formula & space group & case & method & volume [Å3/atom] & measured \\
\hline
BaZrO3 & I4/mcm & +3% biaxial strain in the (001) plane & PET-OMat-S+D3(BJ) (machine-learned potential) & 16 & unstrained BaZrO3 (Pm-3m): volume = 14.73 Å³/atom (diffraction) \\